DFT results

DyAs (Fm-3m, no. 225) | vdW-DF2 | unit cell dimension a 5.959 Å [expt.: a = 5.79 Å (NaCl type, 298 K)]
Tl2TeBr6 (P4/mnc, no. 128) | SCAN | unit cell dimension a 7.359 Å | unit cell dimension c 11.085 Å [expt.: a = 7.468 Å (X-ray powder diffraction)]
jeppeite (K2Ti6O13) | r²SCAN0 | unit cell dimension a 15.547 Å | unit-cell edge length b 3.762 Å | unit cell dimension c 9.070 Å | unit-cell angle β 99.85 deg
monoclinic GeP | HSE06 (remark: it relaxed far from the starting structure) | unit cell dimension a 17.117 Å | unit-cell edge length b 3.616 Å | unit cell dimension c 9.912 Å | unit-cell angle β 110.18 deg [expt.: a = 15.14, b = 3.638, c = 9.19 Å (on the paper's own axes)]
goslarite (ZnSO4·7H2O) | r2SCAN | unit cell dimension a 6.712 Å | unit-cell edge length b 11.812 Å | unit cell dimension c 11.985 Å
otavite (CdCO3) | HSE06 | unit cell dimension a 4.938 Å | unit cell dimension c 16.524 Å [expt.: a = 4.923, c = 16.287 Å (calcite type)]
NaYTe4O10 (P42/nbc, no. 133) | LDA | unit cell dimension a 8.782 Å | unit cell dimension c 13.231 Å [expt.: a = 8.934, c = 13.485 Å (298 K, diffraction)]
GdAlO3 perovskite (Pnma) | r2SCAN | unit cell dimension a 5.305 Å | unit-cell edge length b 7.441 Å | unit cell dimension c 5.245 Å [expt.: a = 5.305, b = 7.449, c = 5.254 Å (295 K, diffraction, on the paper's own axes)]
K3Nb2AsSe11 (Cc, no. 9) | LAK | unit cell dimension a 15.218 Å | unit-cell edge length b 13.249 Å | unit cell dimension c 10.230 Å | unit-cell angle β 100.97 deg
Tl3AsS4 fangite | B3LYP (remark: it relaxed far from the starting structure) | unit cell dimension a 9.776 Å | unit-cell edge length b 11.602 Å | unit cell dimension c 9.553 Å [expt.: a = 8.894, b = 10.855, c = 9.079 Å (diffraction, on the paper's own axes)]
NdIr2 (Fd-3m, no. 227) | HSE06+D3 | unit cell dimension a 7.521 Å [expt.: a = 7.605 Å (C15 Cu2Mg type)]
LaFe4Sb12 (Im-3) | optB86b-vdW | unit cell dimension a 9.133 Å [expt.: a = 9.14 Å (powder, X-ray diffraction)]
Cu2CdSiS4 (Pmn21, no. 31) | optB86b-vdW | unit cell dimension a 7.618 Å | unit-cell edge length b 6.444 Å | unit cell dimension c 6.255 Å [expt.: a = 7.6, b = 6.48, c = 6.25 Å (diffraction, on the paper's own axes)]
TaCl5 (C2/m) | r²SCAN+rVV10 | unit cell dimension a 18.263 Å | unit-cell edge length b 17.723 Å | unit cell dimension c 5.802 Å | unit-cell angle β 90.51 deg
chalcopyrite CdSiAs2 | MS2 | unit cell dimension a 5.880 Å | unit cell dimension c 10.847 Å [expt.: a = 5.884, c = 10.882 Å (chalcopyrite, 298 K)]
AuBe5-type ZrNi5 (F-43m, no. 216) | optB88-vdW | unit cell dimension a 6.693 Å [expt.: a = 6.708 Å (powder, X-ray diffraction)]
alpha-TiAu | revTPSS | unit cell dimension a 3.306 Å | unit cell dimension c 6.041 Å [expt.: a = 3.33 Å (TiCu type (B11), room-temperature phase)]
MnPS3 (C2/m) | BLYP (remark: it relaxed far from the starting structure) | unit cell dimension a 6.207 Å | unit-cell edge length b 10.749 Å | unit cell dimension c 12.706 Å | unit-cell angle β 101.00 deg [expt.: a = 6.077, b = 10.524, c = 6.796 Å (on the paper's own axes)]
α-Mg3Sb2 | HSE06 | unit cell dimension a 4.568 Å | unit cell dimension c 7.211 Å [expt.: a = 4.582, c = 7.243 Å (La2O3 type, alpha form)]
CdI2-type MgI2 (P-3m1) | vdW-DF-cx | unit cell dimension a 4.149 Å | unit cell dimension c 6.859 Å [expt.: a = 4.148, c = 6.894 Å (hexagonal)]
SrGa2S4 (Fddd) | r²SCAN+D4 | unit cell dimension a 12.208 Å | unit-cell edge length b 20.505 Å | unit cell dimension c 20.845 Å [expt.: a = 12.222, b = 20.501, c = 20.843 Å (orthorhombic layered, single crystal, 293 K, Fddd setting, single-crystal XRD, on the paper's own axes)]
InCl3 (C2/m, no. 12) | vdW-DF-cx | unit cell dimension a 6.435 Å | unit-cell edge length b 11.136 Å | unit cell dimension c 6.421 Å | unit-cell angle β 109.06 deg [expt.: a = 6.415, b = 11.09, c = 6.292 Å (229.99 K, X-ray diffraction, on the paper's own axes)]
WAl4 (Cm, no. 8) | rVV10 | unit cell dimension a 5.289 Å | unit-cell edge length b 17.847 Å | unit cell dimension c 5.249 Å | unit-cell angle β 100.00 deg
InI (Cmcm) | PBE | unit cell dimension a 4.872 Å | unit-cell edge length b 13.048 Å | unit cell dimension c 4.930 Å [expt.: a = 4.75, b = 12.76, c = 4.91 Å (diffraction, on the paper's own axes)]